Task: estimate the PBE result for Lu3V2MnGe6 (Cmmm).
Answer: largest on-site spin moment 2.070 Bohr magnetons

Task: estimate the PET-MAD-S 1.6 (machine-learned potential) result for CuAu-type InGaAs<sub>2</sub> (uniaxial [110] strain of +1.5%).
Answer: elastic strain energy 1.130 meV per atom and σ<sub>uniaxial</sub> (tensile > 0) 0.915 GPa

Task: estimate the MACE-MPA-0 (machine-learned potential) result for the V-Co compound VCo<sub>3</sub> (I4/mmm).
Answer: formation energy per atom -0.1 eV/atom

Task: estimate the r2SCAN result for cochromite (cobalt(II) chromite).
Answer: formation energy per atom -2.1 eV/atom
Experimentally, it has a formation enthalpy of -1430 kJ/mol (298 K, thermochemical tables).

Task: estimate the PBE+D3(BJ) result for PtS2 (P-3m1) (+1.6% biaxial strain in the (0001) plane).
Answer: elastic strain energy 6.759 meV per atom and average in-plane normal stress (+ tensile, − compressive) 3.895 GPa

Task: estimate the PBEsol result for beta-trisilicon tetranitride.
Answer: ΔE (vs. Fd-3m phase) -78.21 meV per atom

Task: estimate the PET-OMat-S (machine-learned potential) result for barium hafnium telluride (Ba<sub>2</sub>HfTe<sub>4</sub>) (I4/mmm) (under biaxial strain of +2.4% in the (001) plane).
Answer: cell volume per atom 40 Å³ per atom

Q: What does LAK give for ZrSi<sub>3</sub>O<sub>8</sub> (P-4m2) (remark: doubtful: it includes the strain energy of another functional's geometry)?
A: The formation energy per atom is -3.1 eV/atom.